With r²SCAN+rVV10, we obtain for SnGe$_3$Te$_4$ [R3m] a shear modulus of 24 GPa and a Young's modulus of 59 GPa. Experiment gives SnGe3Te4 (alloy, R3m) a shear modulus of 16.5 GPa (resonant ultrasound spectroscopy at room temperature) and a Young's modulus of 42.9 GPa (resonant ultrasound spectroscopy at room temperature).